Calculated properties

Crystal & Symmetry & Case & Method & Remark & Result & measured \\
\hline
GaN: GaN with 1 C, 1 Mg and 1 H added, and 1 Ga and 1 N removed, in charge state −1, structure b07aed & - & - & our DFT code (PBEsol) & - & energy relative to the starting structure -0.73 eV & - \\
tetragonal Fe1 O4 Sr2 & I4/mmm, No. 139 & - & r2SCAN & the magnetic order is undecided & largest atomic magnetic moment 3.10 μ_B; magnetisation μ$_{0M}$ 0.48 T; magnitude of the spin polarization at the Fermi level 32 %; E(lowest non-FM order) − E(FM) 1 meV per magnetic atom & ordered moment = 3.5 μB (for Fe, the largest in a cycloid that falls to 1.9 μB, at 1.8 K, by neutron diffraction, on a powder) \\
hexagonal P1 Rb1 S2 Ta2 & P6$_3$/mmc, No. 194 & (0001)-oriented surface, another cut & r2SCAN+rVV10 & - & surface formation energy 1.36 J/m2 & - \\
HfO2: polar orthorhombic HfO2 with 1 La and 1 Zr added, and 2 Hf and 1 O removed, in charge state −2, structure 47eea9 & - & - & r2SCAN & - & energy relative to the starting structure -0.57 eV & - \\
tetragonal Al1 Br1 Se2 Tl2 & I$\bar{4}$m2, No. 119 & - & HSE06+D3 & - & theoretical energy band gap 1.77 eV & - \\
CaBe2Ge2-type NdNi2As2 & - & - & r2SCAN & - & volume per atom 16.5 Å3/atom & volume = 16.15 Å³/atom (diffraction) \\
cubic Rh1 S1 Sb1 & P2$_1$3, No. 198 & - & r2SCAN+rVV10 & - & volume per atom 18.4 Å3/atom & - \\
SnSe grown at 400 °C (anion share 1) with N at a doping level of 10^17.5 cm⁻³ & - & - & VASP (PBEsol) & - & common logarithm of the number of holes per cubic centimeter 19.84; acceptor ionization energy 0.000865 eV; log10 of the compensating charge concentration in cm⁻³ 17.5; log10 dopant solubility [cm^-3] 10.31; dopant chemical potential relative to saturation 0.481 eV & - \\
hexagonal Cu1 In1 Y1 & P$\bar{6}$2m, No. 189 & - & r2SCAN & - & net spin moment 0.00 μB/atom & - \\
vacancy-ordered double perovskite potassium hexachlorotitanate(IV) & Fm$\bar{3}$m, No. 225 & (331)-oriented surface & r2SCAN+rVV10 & - & surface formation energy 0.19 J/m2 & - \\
trigonal As1 In1 O6 Sn1 & P312, No. 149 & (0001)-oriented surface, another cut & r2SCAN+rVV10 & may be polar & surface formation energy 2.46 J/m2 & - \\
tetragonal Cu4 Hf1 S4 & P$\bar{4}$2m, No. 111 & - & HSE06+D3 & - & net spin moment 0.00 μB/atom & - \\